CdCl₆Na₂Pb (R3) was studied in HSE, where its calculated bandgap equals 4.55 eV.

AlB2-type TaB2 (P6/mmm) was studied in GGA-PBEsol, where its V/N equals 9.0 Å³/atom. As measured, it has a volume of 8.98 Å³/atom (diffraction).

GeNbTa (I4mm) was studied in SOGGA, where its E_form equals -0.30 eV per atom.

Sc2Co3Ir (R-3m) was studied in PBEsol+DMFT, where its largest long-lived d-shell local moment in the paramagnetic state equals 0.296 μ_B, its largest instantaneous d-electron local moment equals 1.478 μ_B and its mass enhancement factor equals 1.433.